Computed values

compound & symmetry & case & theory & remark & result & experiment \\
\hline
FeOCl & - & free-standing 2D crystal & HSEsol & not the ground state & computed energy gap 2.54 eV & - \\
orthorhombic TiNiCu$_{4}$Al$_{2}$ & Pmmm & (010) biaxial strain, ε = -1% & HSEsol & - & computed energy gap 0.00 eV & - \\
triclinic C$_{4}$H$_{6}$N$_{4}$O$_{3}$Se$_{2}$ & P$\bar{1}$ & (100) biaxial strain, ε = -1.6% & r2SCAN+D3(BJ) & doubtful & harmonic mean of the directional hole effective masses 5.705 m₀ & - \\
CSe & P213 & - & HSE06+D3 & doubtful: two programs disagree under rev-vdW-DF2 & computed energy gap 3.97 eV & - \\
tetragonal Pt$_{5}$Ag & P4/mmm & (100) biaxial strain, ε = +0.8% & HLE17 & - & density of states within about 0.2 eV of the Fermi energy 1.426 states/eV per atom & - \\
hexagonal CaAuAs & P$\bar{6}$m2 & +2.4% strain along [1$\bar{1}$00], no Poisson relaxation & PBEsol+D3(BJ) & - & density of states within about 0.2 eV of the Fermi energy 0.318 states/eV per atom; average Fermi velocity 4.525 10⁵ m/s; strain energy E$_{s}$ 6.464 meV/atom; uniaxial stress (tension positive) 3.904 GPa & - \\
tetragonal LiAgBa$_{2}$Te$_{2}$F$_{2}$ & P$\bar{4}$m2 & - & PET-MAD-S 1.6 (machine-learned potential) & - & E$_{form}$ -2.43 eV per atom & - \\
Ag2ZnGeSe2Te2 & C2 & - & r2SCAN & - & ρ$_{calc}$ 5.778 g/cm³; average nearest-neighbor distance 2.531 Å; lattice parameter along the a axis 13.98 Å; unit cell dimension b 5.896 Å; unit cell dimension c 5.865 Å; β (conventional cell) 114.3 deg & - \\
trigonal PbHg$_{3}$SSe$_{3}$ & P3m1 & - & M05 & doubtful & computed energy gap 1.81 eV & - \\
monoclinic CsIBr & Cm & Cm ordered phase, 25% dissimilar pairs & HSE06 & - & energy measured from that of the Cm ordering with an unlike-pair fraction of 100% 19.89 meV/atom & - \\
CaAs4 & P21/c & - & LDA & - & average electron effective mass 0.47 m₀ & - \\
orthorhombic TiNbCr$_{2}$N$_{4}$ & Pmm2 & at 4.5 gigapascals & r2SCAN & - & total magnetic moment per atom 0.52 Bohr magnetons per atom & - \\
monoclinic C$_{2}$H$_{6}$Cd & P2$_{1}$/c & +4.5% shear deformation between [010] and [100] & rVV10 & - & strain energy E$_{s}$ 0.328 meV/atom; stress in shear 0.207 GPa & - \\
monoclinic CrTa$_{4}$NbSi$_{6}$ & P2/m & - & PBEsol & - & density of states within about 0.4 eV of the Fermi energy 0.630 states/eV per atom; DOS spin polarization near E$_{F}$ 0.23 %; arithmetic mean of the Voigt and Reuss shear moduli 49.74 GPa; Young's modulus (Voigt–Reuss–Hill average) 134.2 GPa; largest single-site spin moment (m$_{max}$) 1.845 μB; isotropic Poisson ratio (VRH) 0.349 & - \\
monoclinic AsNS$_{2}$F$_{6}$ & C2/m & - & N12-SX & - & computed energy gap 3.49 eV & - \\
tetragonal MgMnSi & P4/nmm & -1.2% [001] uniaxial strain & PBEsol & - & lattice parameter along the a axis 3.796 Å; unit cell dimension c 6.250 Å; ρ$_{calc}$ 3.958 g/cm³; average nearest-neighbor distance 2.490 Å; shortest Si nearest-neighbour distance 2.360 Å; d$_{max}$ from Si to its first coordination shell 2.360 Å & - \\
hexagonal V$_{2}$CrB$_{6}$ & P6/mmm & - & LDA & - & computed energy gap 0.00 eV & - \\
tetragonal BiOBr & - & - & r2SCAN+D3(BJ) & - & average electron effective mass 0.37 m₀ & - \\
monoclinic Ba$_{3}$In$_{2}$Ge$_{4}$ & C2/m & - & EV93 & - & density of states within about 0.2 eV of the Fermi energy 0.105 states/eV per atom & - \\
Br & Pbcm & - & rVV10 & - & ρ$_{calc}$ 4.290 g/cm³; average nearest-neighbor distance 2.441 Å; lattice parameter along the a axis 4.135 Å; unit cell dimension b 8.730 Å; unit cell dimension c 6.855 Å; mean distance between the Br site and its first-shell neighbors 2.441 Å & Br2 (solid, Cmce): density = 4.05 g/cm³ (solid) \\
3R-CuAlO$_{2}$ & - & - & LDA & - & harmonic mean of the directional hole effective masses 2.225 m₀ & hole mass = 0.9 m_e (delafossite 3R, single crystal, in the basal plane, 300 K, ARPES) \\
monoclinic Mn$_{3}$Pd$_{4}$ & C2/m & - & PBEsol+SOC & not the ground state & computed energy gap 0.00 eV & - \\
orthorhombic ordered Cd$_{0.5}$Hg$_{0.5}$S & Pna2$_{1}$ & - & DD-r2SCANH+SOC & - & computed lowest direct bandgap 1.519 eV & - \\
monoclinic AlNbO$_{4}$ & - & +4.5% shear deformation between [100] and [010] & PBEsol & - & computed energy gap 3.54 eV & - \\